[LDA+U+SOC] CsYMnBr6 (#149) (remark: doubtful): hole mass (harmonic mean over directions) = 3.950 m_e
[DFT (r2SCAN)] TaPdZn2(1 1 0) slab (#123), 8.1 Å film: mean distance to the nearest neighbour = 2.629 Å, distance between the film's outermost nuclei = 6.254 Å, shortest distance between two atoms = 2.593 Å
[DFT (r2SCAN)] Pt2Al3 (#164), neutral platinum-site vacancy, 45-atom cell, Pt-rich: formation energy = 3.36 eV
[DFT (r2SCAN)] Ag3AsO4 (#218), substitutional tantalum impurity at the arsenic site, 12.5% Ta: lattice constant a = 6.151 Å, mean distance from the doped site to its 4 nearest neighbours = 1.864 Å, change in volume per atom = 0.588 %
[DFT (r2SCAN)] ScMoO2(10-10) slab (#166), 3.5 Å film: calculated band gap = 0.00 eV
[DFT (r2SCAN)] Ga6Sn (#125): lattice constant a = 5.832 Å, lattice constant c = 8.063 Å, density = 6.504 g/cm³, mean distance to the nearest neighbour = 2.698 Å, shortest distance between two atoms = 2.550 Å
[BEEF-vdW] Ca3RhGa3Ge2 (#189): density of states within about 0.2 eV of the Fermi level = 0.576 states/eV per atom
[hybrid DFT (HSE06)] VP2O7 (P1), neutral V-on-P antisite, 40-atom cell: mean outward shift of the defect site's first shell of neighbours = 0.164 Å, largest shift of a host atom = 0.289 Å
[N12] KNOF2(1 0 0) slab (#62), 13.8 Å film (remark: doubtful: it includes the strain energy of another functional's geometry): surface energy = 0.11 J/m2
[hybrid DFT (HSE06)] Ca3Al2O6 (I4/mmm): volume = 11.5 Å³/atom [measured: Ca3Al2O6 (Pm-3m): volume 13.43 Å³/atom (diffraction)]
[DFT (r2SCAN)] Ti2As, (001) film, about 14 Å thick: density of states within about 0.2 eV of the Fermi level = 0.980 states/eV per atom
[TM] L21 HfNi2Sn(1 1 0) slab, 11.0 Å film (remark: doubtful: it includes the strain energy of another functional's geometry): surface energy = 1.99 J/m2
[hybrid DFT (HSE06)] PtPdTe4 (C2/m), (110) surface, 11.9 Å film (remark: doubtful: it includes the strain energy of another functional's geometry): surface energy = 0.61 J/m2
[rVV10] VNbO4 (#187), neutral oxygen-site vacancy (4-fold site), 24-atom cell, from the pure elements: formation energy = 2.18 eV
[DFT (LDA)] Cd3Zn5S6Te2 (#156), substitutional iodine impurity at the sulfur site (site 2 of 6), 1 in 18: calculated gap between filled and empty levels = 0.000 eV
[DFT (PBEsol)] PtAg15 (#187): lattice constant a = 5.711 Å, lattice constant c = 9.381 Å
[HISS] Ga3Al2P5(1 0 0) slab (#44), 3.9 Å film: calculated smallest direct gap = 3.093 eV
[hybrid DFT (HSE06)] VW2Si6 (#21): density of states within about 0.4 eV of the Fermi level = 0.219 states/eV per atom
[SG4] La2CuO4 (Cmce), Pb substituting for La, 1 in 8 (remark: doubtful: it includes the strain energy of another functional's geometry): substitution energy = 6.01 eV
[DFT (PBEsol)] B2 YZn (#221), substitutional aluminum impurity at the zinc site, 1 in 16: density of states within about 0.4 eV of the Fermi level = 0.890 states/eV per atom
[PBEsol+D3(BJ)] CsPbBiCl6(11-20) slab (#149), 14.6 Å film: calculated band gap = 3.52 eV
[DFT (PBEsol)] CsCdBr3 (#194), neutral cadmium-site vacancy, 30-atom cell (remark: doubtful: the moment doesn't fit the electron count, so bands are partly filled on this k-mesh): net spin moment of the cell = 0.751 μB, largest spin moment on one atom = 0.063 μB
[hybrid DFT (HSE06)] NbTi2Si2C5 (#156), substitutional germanium impurity at the carbon site (next to 3 Si and 1 Ti), 1 in 15: substitution energy = 1.57 eV
[DFT (r2SCAN)] Zr2TiIr2In3 (#38), substitutional niobium impurity at the zirconium site, 1 in 6: lattice constant a = 3.155 Å, lattice constant b = 12.98 Å, lattice constant c = 7.470 Å, mean distance from the doped site to its 12 nearest neighbours = 2.989 Å, change in volume per atom = -1.170 %